CsPd3TlPb4 in Pmmm by DFT-r2SCAN -> magnetic moment 0.00 μB/atom
Na3BiO4 in Cmmm by DFT-r2SCAN -> ρ 5.50 g cm⁻³, cohesive energy of the solid 3.60 eV per atom
Li2Mn3Te4 in I-42m by r2SCAN+rVV10 -> calculated smallest direct gap 2.09 eV
TlInBrCl in P21/m, monoclinic by r2SCAN+rVV10 -> magnetic moment 0.00 μB/atom
YReOs2B2 (yttrium rhenium osmium boride) in Cmmm, orthorhombic by BEEF-vdW -> ρ 13.69 g cm⁻³, electronic density of states at the Fermi level N(E_F) 0.61 per eV per atom
intermetallic Cs5Cd3Tl10 in Amm2, orthorhombic by r2SCAN+rVV10 -> calculated bandgap energy 0.00 eV
CsIO4 in P4/nbm by DFT-HSE06 -> calculated smallest direct gap 4.45 eV
KCrS (potassium chromium sulfide) in P4/nmm, tetragonal by DFT-HSE06 -> calculated smallest direct gap 0.43 eV
NaSbS2 in C2/m by DFT-HSE06 -> calculated smallest direct gap 0.89 eV; vs experiment: NaSbS2 (alloy, Fm-3m): smallest direct gap 2.0 eV (film, optical absorption)
intermetallic LuMgIrPd in F-43m, cubic by DFT-PBE -> calculated bandgap energy 0.00 eV
intermetallic EuRh2Sn in Cmcm, orthorhombic by DFT-PBE -> average volume per atom 20.3 Å³ per atom
NiRh2O4 (nickel rhodium oxide) in Imma, orthorhombic by DFT-r2SCAN -> average volume per atom 10.9 Å³ per atom
intermetallic CoPd in R-3m, rhombohedral by DFT-r2SCAN -> ρ 10.48 g cm⁻³, ΔE vs. competing phases 128 meV/atom, cohesive energy of the solid 4.30 eV per atom, electronic density of states at the Fermi level N(E_F) 1.07 per eV per atom
LiRh in Pm-3m by DFT-PBE -> ΔH_f 0.05 eV per atom
GdTe2O5Cl in Pmma, orthorhombic by r2SCAN+rVV10 -> ΔH_f -1.90 eV per atom
intermetallic MgNi2Ga in Fm-3m, cubic by DFT-r2SCAN -> ρ 7.01 g cm⁻³, cohesive energy of the solid 3.77 eV per atom, electronic density of states at the Fermi level N(E_F) 0.56 per eV per atom